Calculated properties

Al<sub>2</sub>BiInP<sub>2</sub> (Imm2, orthorhombic) by HSE06 → calculated band gap E<sub>g</sub> 0.42 eV
Pt-Pd-Cu compound Pt<sub>3</sub>Pd<sub>2</sub>Cu (P-3m1, trigonal) by PET-OMat-S (machine-learned potential) → c<sub>44</sub> 37.38 GPa, Poisson's ratio (Hill) 0.372, polycrystalline longitudinal elastic wave velocity v<sub>l</sub> 4.179 km/s, transverse elastic wave velocity in the polycrystal 1.889 km/s, Debye characteristic temperature from elastic data 257.7 K
C<sub>24</sub>H<sub>28</sub>N<sub>2</sub>O<sub>4</sub> (C2/c, monoclinic), at 3 GPa by SCC-DFTB+LJ (tight binding) → electron effective mass m* 3.18 m_e
ordered Pd<sub>2</sub>Ge<sub>0.5</sub>Si<sub>0.5</sub> (P4/mmm, tetragonal) by r2SCAN → near-Fermi-level density of states (DOS, window half-width ≈ 0.2 eV) 0.325 states/eV per atom
Fe2Co7Pt3 (Cm) by vdW-DF2 → net spin moment 1.51 Bohr magnetons per atom
copper germanide Cu<sub>6</sub>Ge (R-3m, rhombohedral), at 4 GPa by r2SCAN → volume change -2.474 %
A15 AuV<sub>3</sub>, -0.75% biaxial strain in the (111) plane by r2SCAN → V/N 14.1 Å³/atom; vs experiment: unstrained AuV3 (Pm-3m): volume = 15.57 Å³/atom (diffraction)
Ta4RuFe3 (P4/mmm) by r2SCAN → cell parameter a 4.370 angstrom, length of lattice vector c 6.193 angstrom, mass density 13.93 g cm⁻³, mean NN distance 2.670 angstrom
Ba<sub>2</sub>BiO<sub>9</sub>ScZr<sub>2</sub> (Cmmm, orthorhombic) by r2SCAN → V/N 14.4 Å³/atom
As<sub>3</sub>Ga<sub>8</sub>P<sub>4</sub>Sb (P3m1, trigonal) by MS0 (remark: doubtful: the gap is so narrow that the bands may be crossed or inverted) → calculated E<sub>g</sub> (direct) 0.022 eV
Hf-Fe-Pt compound Hf<sub>4</sub>Fe<sub>3</sub>Pt (P4/mmm, tetragonal) by MACE-MPA-0 (machine-learned potential) → G<sub>H</sub> 48.68 GPa, isotropic Young's modulus in the Voigt–Reuss–Hill (VRH) scheme 130.3 GPa, c<sub>11</sub> 203.6 GPa, c<sub>12</sub> 74.75 GPa, c<sub>13</sub> 119.0 GPa, c<sub>33</sub> 175.6 GPa
barium lead telluride Ba<sub>2</sub>PbTe<sub>3</sub> (P-3m1, trigonal), -2% biaxial strain in the (0001) plane by TPSS → calculated E<sub>g</sub> (direct) 1.939 eV
Be-Fe-Sn compound Be<sub>4</sub>FeSn (F-43m, cubic) by r2SCAN → orientationally averaged effective hole mass (harmonic average) 0.406 m_e, G<sub>H</sub> 106.2 GPa, isotropic Young's modulus in the Voigt–Reuss–Hill (VRH) scheme 259.6 GPa, c<sub>11</sub> 321.0 GPa, c<sub>12</sub> 73.29 GPa
S<sub>4</sub>SeTeTi<sub>3</sub> (P3m1, trigonal), at 4 GPa by GFN1-xTB (tight binding) (remark: doubtful: it relaxed to a cell whose proportions differ from the given one's by over 8%) → V/N 16.7 Å³/atom
lanthanum cadmium germanide La<sub>2</sub>Cd<sub>2</sub>Ge (Cmcm, orthorhombic), +1.5% uniaxial strain along [100], other dimensions held by r2SCAN → near-Fermi-level density of states (DOS, window half-width ≈ 0.2 eV) 0.806 states/eV per atom
manganese cobalt aluminum silicide Mn<sub>2</sub>Co<sub>4</sub>AlSi (R-3m, rhombohedral) by HSE06 (remark: doubtful) → ΔH<sub>f</sub> -0.32 eV/atom